Calculated properties

1. trigonal GePbCSn (#156): PBEsol atomic volume 23.2 Å^3/atom
2. SnSi2 (P3m1): CHGNet 0.3.0 (machine-learned potential) atomic volume 25.2 Å^3/atom
3. monoclinic Si<sub>2</sub>CGe (#8), biaxially strained by +1% in the (010) plane: CHGNet 0.3.0 (machine-learned potential) (remark: doubtful: it relaxed to a cell whose proportions differ from the given one's by over 8%) atomic volume 14.9 Å^3/atom
4. WMoS2Se2 (P-6m2), +3.6% biaxial strain in the (0001) plane: rev-vdW-DF2 atomic volume 20.4 Å^3/atom
5. L12 Pt3Pb (Pm-3m): r²SCAN atomic volume 17.2 Å^3/atom [experiment: volume 16.71 Å³/atom (diffraction)]
6. tetragonal Cs<sub>2</sub>LuTa<sub>2</sub>O<sub>8</sub> (#123): PBE atomic volume 17.7 Å^3/atom
7. stannite-type Cu<sub>2</sub>CdSiTe<sub>4</sub>: PET-MAD-S 1.6 (machine-learned potential) atomic volume 28.0 Å^3/atom
8. cubic Ge<sub>3</sub>Sn (#225): LDA atomic volume 20.1 Å^3/atom
9. trigonal MgGeN<sub>2</sub> (#156): PBE+D3(BJ) atomic volume 12.3 Å^3/atom
10. trigonal Hf<sub>2</sub>WMo<sub>3</sub>N<sub>6</sub> (#156), uniaxial [0001] strain of +0.8%: PET-OMAD-S (machine-learned potential) atomic volume 10.5 Å^3/atom
11. ScB5N6 (P-62m): PET-OMAD-S+D3(BJ) (machine-learned potential) atomic volume 9.2 Å^3/atom
12. orthorhombic MgZnSe<sub>2</sub> (#65): SevenNet-l3i5 (machine-learned potential) atomic volume 26.6 Å^3/atom
13. EuZn2PAs (P3m1): PBEsol atomic volume 19.8 Å^3/atom
14. tetragonal SrGaSO<sub>2</sub> (#123): PBE atomic volume 16.0 Å^3/atom
15. rhombohedral Li<sub>8</sub>TiO<sub>6</sub> (#148): PBE+U atomic volume 8.7 Å^3/atom
16. Hf3Zr2TiN6 (C2/m), +3.6% uniaxial strain along [001]: r²SCAN atomic volume 11.6 Å^3/atom
17. hexagonal Mo<sub>2</sub>Cr<sub>2</sub>CN<sub>3</sub> (#187), ordered, space group P-6m2, 20% unlike pairs: PBEsol atomic volume 9.0 Å^3/atom
18. tetragonal Ba<sub>2</sub>ZrTiO<sub>6</sub> (#123): SevenNet-0 (machine-learned potential) atomic volume 14.3 Å^3/atom
19. monoclinic Li<sub>6</sub>Hf<sub>2</sub>O<sub>7</sub> (#15), uniaxial [100] strain of -2.4%: SevenNet-0+D3(BJ) (machine-learned potential) atomic volume 10.0 Å^3/atom
20. CdHgSeTe (P3m1): PBEsol atomic volume 31.6 Å^3/atom
21. trigonal CdZnS<sub>2</sub> (#156), biaxially strained by -1% in the (0001) plane: WC atomic volume 21.5 Å^3/atom
22. Mo2SSeTe2 (P-6m2), P-6m2 order with 14% unlike pairs: r2SCAN+rVV10 atomic volume 22.3 Å^3/atom
23. trigonal GaAl<sub>2</sub>P<sub>3</sub> (#156), biaxially strained by -2.4% in the (0001) plane: r²SCAN atomic volume 19.7 Å^3/atom
24. anatase TiO<sub>2</sub> (#141): Buckingham (force field) atomic volume 11.3 Å^3/atom [experiment: volume 11.35 Å³/atom (298 K, diffraction)]